Simulation summary

C2 Si1 Zr1 [P3m1, trigonal], biaxial ε∥ = -1%, (0001) plane; MACE-MPA-0 (machine-learned potential); V/N 13 A^3/atom
Al2 Ga1 In1 O6 [R3, rhombohedral]; PBE+D3(BJ); calculated energy band gap 2.9 eV
Cd1 Ni1 O2 [R-3m, rhombohedral]; GGA-PBEsol; V/N 11 A^3/atom
Ge1 Si7 [Pmm2, orthorhombic], +1.5% [100]/[010] shear strain; r²SCAN (remark: doubtful: the k-points may have missed a band edge, or a crossing of bands); average electron effective mass 0.36 m_0
Ge1 Sb2 Se1 Te3 [Imm2, orthorhombic]; SevenNet-0 (machine-learned potential); V/N 33 A^3/atom
BaSrRu2O6 [P4/mmm], -3% biaxial strain in the (001) plane; LDA (remark: doubtful); net magnetic moment μ 0.0 Bohr magnetons per atom
B20 NiSi, under uniaxial strain of +2.4% in the [001] direction; optB88-vdW; mean density of states in a window of roughly ±0.2 eV centred on EF 0.322 states/eV per atom
Co1 Cu1 Y1 [Imma, orthorhombic]; LDA; net magnetic moment μ 0.1 Bohr magnetons per atom
In1 N7 Sc5 Y1 [Cm, monoclinic], biaxial ε∥ = -2%, (001) plane; GGA-PBEsol; E_strained − E_unstrained 13.45 meV/atom; avg. in-plane stress (+ = tension) -9.239 GPa
clausthalite (PbSe), biaxial ε∥ = -0.8%, (001) plane; PW91; lowest zone-center optical phonon frequency (negative if imaginary) 38.40 cm-1
Ge2 Hf1 O8 Zr1 [Pmmm, orthorhombic], biaxial ε∥ = +1%, (001) plane; GGA-PBE; V/N 12 A^3/atom
Ga1 In1 N1 Sb1 [Pmm2, orthorhombic]; GGA-PBE; lowest zone-center optical phonon frequency (negative if imaginary) 68.81 cm-1
argutite (GeO2); PET-OMAD-S+D3(BJ) (machine-learned potential); incompressibility 235 GPa [measured: bulk modulus = 258 GPa (argutite, isothermal)]
Mo1 S4 Ti1 [P-6m2, hexagonal], (0001) biaxial strain, ε∥ = +3%, ε⊥ = 0; r2SCAN+D3(BJ) (remark: doubtful); mean density of states in a window of roughly ±0.2 eV centred on EF 0.189 states/eV per atom
Te1 Zn1 [F-43m, cubic]; r²SCAN; Poisson's ratio νH in the Hill approximation 0.278; longitudinal sound velocity vl (polycrystalline) 3.861 km/s; polycrystalline shear wave velocity 2.140 km/s; elastic Debye temperature θD 232.9 K [measured: Poisson's ratio = 0.3 (isotropic average of measured elastic constants), longitudinal speed of sound = 3.8 km/s (298 K), Debye temperature = 225 K (cubic, single crystal)]
Bi1 Cl4 Cu1 [Cmmm, orthorhombic]; SevenNet-l3i5 (machine-learned potential); lowest zone-center optical phonon frequency (negative if imaginary) -71.57 cm-1